First-principles data

Calculations on B6C (Cmcm) with DFT (r2SCAN) yield a volume of 8 Å³/atom. In experiments on B6C (Cmcm), the volume is 8.21 Å³/atom (diffraction).

Calculations on MgV2B6 (P6/mmm) with DFT (r2SCAN) yield a volume of 8 Å³/atom.

With r²SCAN+rVV10, we obtain for half-Heusler TiNiGe (F-43m) a volume of 15 Å³/atom.

With r²SCAN+U, we obtain for VO(BO₃) (R3m, no. 160) a volume of 16 Å³/atom.